DFT results

Formula  Space group  Case  Method  Remark  Result  expt.
B3N2As  I-4m2, #119  -1.6% (001) biaxial strain  WC  -  calculated lowest direct band-gap energy E_dir 0.809 eV  -
CsBr2F  P4/mmm, #123  +2% (001) biaxial strain  HSE06@PBE  -  calculated lowest direct band-gap energy E_dir 3.201 eV  -
CaCdC2O6  R-3  -  r²SCAN  -  calculated band gap 4.26 eV  -
In2AlN3  P-3m1, #164  -  PET-OMAD-S (machine-learned potential)  -  shear modulus (VRH average) 115.0 GPa; polycrystalline Young's modulus (Hill) 286.6 GPa; second-order elastic constant C11 349.2 GPa; second-order elastic constant C12 131.4 GPa; second-order elastic constant C13 80.98 GPa; second-order elastic constant C33 410.4 GPa  -
CaF2-type cobalt disilicide  -  -0.75% [001] uniaxial strain  WC  -  calculated band gap 0.00 eV  -
GaAl2P2As  P3m1, #156  +1% (0001) biaxial strain  LDA  doubtful  me* 0.33 m_e  -
Na2Te  Fm-3m  -  LDA  -  ν_VRH 0.271; longitudinal wave velocity of the polycrystalline aggregate 3.561 km/s; polycrystalline transverse sound velocity 1.996 km/s; θD from the mean sound velocity 212.9 K  -
cubic boron nitride  -  under 6 GPa  GW (G0W0 from PBE)  -  calculated lowest direct band-gap energy E_dir 11.13 eV  BN (hexagonal (h-BN), P63/mmc): smallest direct gap 6.45 eV (film, doped, 300 K, photocurrent excitation spectroscopy)
CoNiSn2  P4/mmm, #123  -  PET-OMat-S (machine-learned potential)  -  frequency of the lowest Γ-point optical mode (negative values denote imaginary frequencies) 54.74 cm-1  -
w-aluminum nitride  -  -  LDA (VWN)  -  me* 0.31 m_e  -
SnSi3  P-4m2, #115  -2.4% [100] uniaxial strain  HSE  -  calculated band gap 0.50 eV  -
3C-SiC  F-43m  +1% biaxial strain in the (110) plane  SevenNet-l3i5 (machine-learned potential)  -  strain energy 2.895 meV/atom; mean in-plane stress (negative in compression) 4.370 GPa  -